How well do first-principles methods describe C26H18N4Ni (Cmc21)?

### Volume
| source | value | notes |
|---|---|---|
| measured | 9.38 Å³/atom | 150 K, diffraction |
| DFT-LDA | 8.536 Å³/atom | calculated |
| rVV10 | 9.195 Å³/atom | calculated |
| r²SCAN+rVV10 | 9.03 Å³/atom | calculated |